First-principles data

| Compound | Space group | System | Theory | Result | measured |
|---|---|---|---|---|---|
| h-MgO | P63/mmc | -1.5% biaxial strain parallel to (11-20) | TPSSh | calculated min. direct gap 4.426 eV; E_strain 3.143 meV/atom; average of the two in-plane principal stresses (tension taken as positive) -2.844 GPa | unstrained MgO (rock salt, Fm-3m): band gap 7.7 eV |
| trigonal SrPb2Te3 | P-3m1 | - | HSE06 | calculated min. direct gap 1.727 eV | - |
| 2H-SiC | P63mc | +1.6% biaxial strain parallel to (11-20) | LDA | calculated min. direct gap 3.868 eV | unstrained SiC (cubic, F-43m): smallest direct gap 6.0 eV (300 K) |
| tetragonal Na2Ba2BiSb | P-4m2 | - | PBEsol | calculated min. direct gap 0.943 eV | - |
| Sr2CaO3 | P-3m1 | -1% biaxial strain in the (0001) plane | HLE17 | calculated min. direct gap 4.523 eV | - |
| rhombohedral Li5NCl2 | R-3m | - | HSE06 | calculated min. direct gap 3.243 eV | - |
| tetragonal ZnSnP2 | P-4m2 | +2% biaxial strain parallel to (001) | vdW-DF3-opt1 | calculated min. direct gap 0.385 eV | unstrained ZnSnP2 (I-42d): band gap 1.67 eV (295 K, band-to-band photoluminescence) |
| Al4As3Sb | R3m | on the lattice of Ga4As3Sb | MS-B86bl | calculated min. direct gap 1.149 eV | - |